1. MgZnP [C2/m]: DFT-PBEsol (remark: without LO-TO splitting) highest phonon wavenumber at q = 0 (without LO–TO splitting) 343 cm^-1
2. KAuSe₂ [P4/mbm], biaxial ε∥ = -1%, (100) plane: DFT-PBEsol (remark: without LO-TO splitting) highest phonon wavenumber at q = 0 (without LO–TO splitting) 229 cm^-1 [experiment: unstrained KAuSe2 (P4/mbm): highest zone-centre phonon 231 cm⁻¹ (far-infrared absorption)]
3. AgCuAl₂Te₄ [I4̄], (100) plane strained biaxially by +3%, remaining dimensions unchanged: DFT-r2SCAN (remark: without LO-TO splitting) highest phonon wavenumber at q = 0 (without LO–TO splitting) 298 cm^-1
4. ZnCd₂SSe₂ [P3m1]: DFT-PBEsol (remark: without LO-TO splitting) highest phonon wavenumber at q = 0 (without LO–TO splitting) 228 cm^-1
5. La₄Pd₂Zn₂BC [I4/mmm]: DFT-r2SCAN (remark: without LO-TO splitting) highest phonon wavenumber at q = 0 (without LO–TO splitting) 799 cm^-1
6. Cd₃PbSe₄ [R3m]: DFT-r2SCAN (remark: without LO-TO splitting) highest phonon wavenumber at q = 0 (without LO–TO splitting) 192 cm^-1
7. GaAl5N5Sb [R3]: PET-OMAD-S (machine-learned potential) (remark: without LO-TO splitting) highest phonon wavenumber at q = 0 (without LO–TO splitting) 684 cm^-1
8. LaMg4Ge3 [P4/mmm]: PET-OMAD-S (machine-learned potential) (remark: without LO-TO splitting) highest phonon wavenumber at q = 0 (without LO–TO splitting) 278 cm^-1